DFT results

Within PBEsol, CdZn₂SeTe₂ (P2) (+2.4% [010] uniaxial strain) (remark: without LO-TO splitting) is found to have a top optical phonon of 196 cm⁻¹.

NiRu2Al3 (P-3m1) was studied in PBEsol, where its resistivity at 300 K equals 3.8 μΩ cm.

WMoIrNi (Pmmm) was studied in HSE06 (remark: without LO-TO splitting), where its top optical phonon equals 234 cm⁻¹.

Within PBEsol, AgNaSn2F6 (R3) (remark: doubtful) is found to have a hole mass (harmonic mean over directions) of 2.366 m_e.

Within r2SCAN+rVV10, SnP (C2/m) is found to have a volume of 25.5 Å³ per atom.

Within r2SCAN, TiRh₂Zn (Fm3̄m) is found to have an energy of formation of -0.86 eV per atom.

Within TM, moganite (SiO2) (C2/c) (-1.5% biaxial strain in the (100) plane) is found to have a calculated band gap of 5.97 eV. Measurements on unstrained SiO2 (P3121) find a band gap of 8.6 eV (XPS valence edge plus core-level electron energy loss onset).

Within MACE-MPA-0 (machine-learned potential), Hf₂Rh (I4/mcm) is found to have an energy of formation of -0.60 eV per atom. In the lab, Hf2Rh (Fd-3m) shows a formation enthalpy of -201 kJ/mol, or -0.693 eV per atom (give or take 0.016).

Mg₅CdSe₆ (P31m) was studied in r2SCAN, where its highest zone-centre vibration of the computed cell equals 292.9 cm⁻¹ and its energy of mixing from CdSe and MgSe in the P63mc structure equals 0.895 meV/atom.

Cu₂InGaSe₄ (I4̄) (+2% [110] uniaxial strain) was studied in GAM (remark: without LO-TO splitting), where its top optical phonon equals 203 cm⁻¹.

BaOCl (C2/m) was studied in rVV10, where its calculated smallest direct gap equals 2.503 eV.

In₃AlP₃As (Cm) was studied in MS-PBEl (remark: doubtful: it includes the strain energy of another functional's geometry), where its energy of formation equals -0.32 eV per atom.

Within HISS, TiWSi₂O₈ (Imm2) is found to have a calculated band gap of 2.96 eV.

Within r2SCAN, K2PtS2 (Cmc21) is found to have an energy of formation of -1.12 eV per atom.

MoZn₂Al (P4/mmm) was studied in LDA, where its volume equals 13.7 Å³ per atom.

NaTlSe₂ (R3̄m) was studied in PET-OMat-S (machine-learned potential) (remark: without LO-TO splitting), where its top optical phonon equals 150 cm⁻¹.